Crystal; Symmetry; experiment; Functional; Result
Y3Co2Ga; P4/mmm; -; GGA-PBEsol; formation energy per atom -0.28 eV/atom
cobalt aluminide; P2_13, cubic; -; GGA-PBEsol; "mean density of states in a window of roughly ±0.4 eV centred on EF 0.951 states/eV per atom; highest zone-center phonon frequency of the computed cell 418.1 cm^-1"
Ga3Nb3Ti3Zr2Hf; Cmm2, orthorhombic; -; HSE06; "mean density of states in a window of roughly ±0.4 eV centred on EF 0.829 states/eV per atom; energy of mixing ΔE_mix (reference states: HfTiNbGa and ZrTiNbGa, both in space group P4mm) 0.331 meV/atom"
nickel(II) sulfide; Fm-3m, cubic; NiS (R3m): volume 14.02 Å³/atom (diffraction); PET-MAD-S 1.6 (machine-learned potential); cell volume per atom 12.9 Å³ per atom